DFT results

| formula | symmetry | system | functional | remark | result | experiment |
|---|---|---|---|---|---|---|
| DyAlO₃ | #167 | - | TASK | - | max. atomic spin moment ms 4.776 μ_B | DyAlO3 (Pnma): ordered moment 8.2 μB (for Dy, 1.5 K) |
| V₃S₃SeTe₂ | #8 | at the lattice parameters of Mo₃S₃SeTe₂ | HISS | doubtful: the cells may be in different spin or electronic states, so their differences needn't come from the stated change | max. atomic spin moment ms 1.306 μ_B | - |
| PuCl₃ | #176 | under biaxial strain of +4.5% in the (0001) plane, other dimensions fixed | r²SCAN | - | max. atomic spin moment ms 4.824 μ_B; strain energy Es 21.71 meV per atom; average of the two in-plane principal stresses (tension taken as positive) 2.643 GPa | - |
| Ba2LaRuO6 | P-1 | at 4 GPa | r2SCAN+D3(BJ)-ATM | not the ground state | max. atomic spin moment ms 1.798 μ_B | Ba2LaRuO6 (P-1) at ambient pressure: ordered moment 1.96 μB (powder, for Ru, neutron diffraction) |
| Sc₃VO₆ | #146 | - | r²SCAN | - | max. atomic spin moment ms 1.609 μ_B; alloy formation enthalpy from the R3̄c parent compounds V₂O₃ and Sc₂O₃ 44.30 meV per atom | - |
| ZnCrF6 | R-3 | +2.4% uniaxial strain along [0001] | HSE | - | max. atomic spin moment ms 1.737 μ_B; strain energy Es 1.471 meV per atom; axial stress under uniaxial loading (tensile positive) 1.572 GPa | - |
| PbRuTeO6 | P312 | +2% biaxial strain in the (0001) plane | SOGGA | - | max. atomic spin moment ms 1.392 μ_B; strain energy Es 8.776 meV per atom; average of the two in-plane principal stresses (tension taken as positive) 5.127 GPa | - |
| La₂FeAlO₆ | #87 | ε_biax = -1.5% in the (001) plane | HISS | not the ground state | max. atomic spin moment ms 4.192 μ_B; strain energy Es 5.914 meV per atom; average of the two in-plane principal stresses (tension taken as positive) -5.729 GPa | - |
| PbMn₂O₆ | #162 | - | PBEsol+U+SOC | not the ground state | max. atomic spin moment ms 3.006 μ_B; magnitude of the largest atomic orbital magnetic moment 0.024 μ_B | - |
| Cs₂Ni₂CoS₄ | #69 | - | N12 | - | max. atomic spin moment ms 0.853 μ_B | - |
| Mn2RuC6N6 | P-31m | - | GGA-PBEsol | not the ground state | max. atomic spin moment ms 4.240 μ_B | - |
| Fe2AlGa3 | C2 | - | PBEsol+SOC | - | max. atomic spin moment ms 1.172 μ_B; magnitude of the largest atomic orbital magnetic moment 0.037 μ_B | - |
| GdGa3O6 | R3 | +1.2% uniaxial strain along [0001] | LDA+U | - | max. atomic spin moment ms 6.861 μ_B | - |
| TiVSn2O8 | Immm | - | HSE | - | max. atomic spin moment ms 1.000 μ_B | - |
| NiSnO₃ | #161 | - | HSE | not the ground state | max. atomic spin moment ms 1.743 μ_B | - |
| VS2 | Pa-3 | - | HSE | - | max. atomic spin moment ms 2.555 μ_B | - |
| Fr₂RhF₅ | #123 | - | r2SCAN-L | - | max. atomic spin moment ms 0.000 μ_B | - |
| ordered FrMnBr₀.₅Cl₂.₅ | #38 | under uniaxial strain of +0.8% in the [100] direction | r²SCAN | not the ground state | max. atomic spin moment ms 4.559 μ_B; strain energy Es 0.285 meV per atom; axial stress under uniaxial loading (tensile positive) 0.365 GPa | - |
| BaCoF₆ | #166 | - | r²SCAN | - | max. atomic spin moment ms 3.474 μ_B | - |
| VPb2I6 | C2/m | on the lattice of VSn2I6 | LC-ωPBE | - | max. atomic spin moment ms 2.833 μ_B | - |
| Cu₃As₂O₈ | #2 | - | HSEsol | not the ground state | max. atomic spin moment ms 0.783 μ_B | - |
| K2V2Br5Cl | Amm2 | - | HISS | not the ground state | max. atomic spin moment ms 2.662 μ_B | - |
| AgMnInS₃ | #1 | under biaxial strain of +2% in the (001) plane, other dimensions fixed | HSE | - | max. atomic spin moment ms 4.477 μ_B; strain energy Es 7.187 meV per atom; average of the two in-plane principal stresses (tension taken as positive) 2.317 GPa | - |
| MnAl₂S₂Se₂ | #1 | - | r2SCAN+rVV10 | - | max. atomic spin moment ms 4.365 μ_B | - |